β-ZnP2, gallium substituting for zinc (site 1 of 2), 1 in every 8 substituted; DFT-LDA; calculated maximum gap around the Fermi energy: 0.628 eV; calculated E_LUMO − E_HOMO: 0.000 eV; vs experiment: undoped ZnP2 (P21/c): band gap = 1.6 eV (a direct gap, at an unstated temperature, from exciton absorption spectra)
(010) ordered Ga0.6Al0.4P surface (space group Imm2), 9.6 Å thick film; TPSS (remark: doubtful: it includes the strain energy of another functional's geometry); γ_surf: 0.72 J/m^2
ordered In4.5Ga0.5Sn (space group P4/mmm), neutral antisite tin on the indium sublattice (site 2 of 4), supercell size: 24 atoms, reference: pure elements; r2SCAN+rVV10; defect formation energy: 0.12 eV
Cu2CdGeTe4 (space group I-42m), Hg substituting for Cu, 1 in 8; HSE06 hybrid DFT (remark: doubtful: it includes the strain energy of another functional's geometry); energy of substitution: 0.87 eV
ordered Ta0.25Nb0.75CoP (space group Pm); r2SCAN meta-GGA; calculated band gap: 0.00 eV
MgVGe (space group P4/nmm), neutral Ge interstitial, 24-atom cell; r2SCAN meta-GGA; electronic density of states near the Fermi level (within about 0.4 eV): 0.316 states/eV per atom
Ti2Te3 (space group C2/m), (010) surface, 5.6 Å film; GGA-PBEsol; WF: 4.47 eV
Pd4Au3Sn (space group I4/mmm), (100) surface, 4.2 Å film; r2SCAN meta-GGA; γ_surf: 1.25 J/m^2
(100) W8Ru surface (space group I4/mmm), 9.4 Å thick film; HSE06 hybrid DFT; WF: 4.16 eV
ErIr2Si2 (space group I4/mmm), Rh substituting for Ir, 25% Rh; GGA-PBEsol; electronic density of states near the Fermi level (within about 0.4 eV): 1.186 states/eV per atom; spin polarisation near the Fermi level: -73.26 %; net spin magnetic moment per cell: 4.953 μ_B; maximum local spin moment: 2.543 μ_B
(311) bcc Au surface, 9.3 Å thick film; HISS (remark: doubtful); electronic density of states near the Fermi level (within about 0.2 eV): 0.207 states/eV per atom
wurtzite-stannite MgCu2SiSe4, lead substituting for copper, 1 in every 8 substituted; EV93; calculated maximum gap around the Fermi energy: 0.970 eV; calculated E_LUMO − E_HOMO: 0.000 eV
(010) Sc6Cu5Zn surface (space group Cmmm), 20.5 Å thick film; GGA-PBEsol; WF: 3.60 eV
GaAl6PAs6 (space group R3m), neutral As vacancy (site 2 of 6), 42-atom cell, from the pure elements; r2SCAN meta-GGA; defect formation energy: 4.55 eV
enargite-type Cu3SbS4, beryllium substituting for copper (site 2 of 2), 1 in every 12 substituted; HSE06 hybrid DFT (remark: doubtful: the run may have ended in a false, metastable or unconverged electronic or spin state); electronic density of states near the Fermi level (within about 0.4 eV): 0.276 states/eV per atom
(11-20) CaPtP surface (space group P-6m2), 22.1 Å thick film; vdW-DF (remark: doubtful: it includes the strain energy of another functional's geometry); γ_surf: 1.14 J/m^2
(110) Hf2Zr2N3 surface (space group C2/m), 9.2 Å thick film; r2SCAN meta-GGA; γ_surf: 2.43 J/m^2
(001) LaZnGa3 surface (space group P2_1/m), 5.7 Å thick film; r2SCAN meta-GGA; calculated band gap: 0.00 eV
Sr2MgAg4Ga3 (space group P-4m2), neutral gallium self-interstitial, simulation box of 30 atoms; r2SCAN meta-GGA; largest atomic shift in the host crystal: 1.607 Å
ordered Ba0.25Sr0.25Ca0.5Te2 (space group P422); AM05 (remark: doubtful: it includes the strain energy of another functional's geometry); ΔE_mix vs. P4/nbm BaCaTe4 and P4/nbm SrCaTe4: 1.765 meV atom⁻¹
Sr2AgZn4Ga3 (space group P-4m2), neutral antisite silver on the gallium sublattice (5-fold site), supercell size: 30 atoms, reference: pure elements; r2SCAN meta-GGA (remark: doubtful); defect formation energy: 0.42 eV
(10-10) UHg2 surface (space group P6/mmm), 17.6 Å thick film; WC; total magnetic moment per atom: 1.11 μ_B/atom
UNi2Al3 (space group Cmmm), scandium substituting for uranium, 1 in every 6 substituted; GGA-PBEsol; a-axis lattice constant: 5.124 Å; b lattice parameter: 8.874 Å; lattice constant c: 3.979 Å; average bond length at the dopant site (18 nearest neighbors): 3.148 Å; relative variation of the volume per atom: -0.357 %
(0001) Pd2Ag7 surface (space group P-31m), 6.9 Å thick film; GGA-PBEsol (remark: doubtful); electronic density of states near the Fermi level (within about 0.2 eV): 0.459 states/eV per atom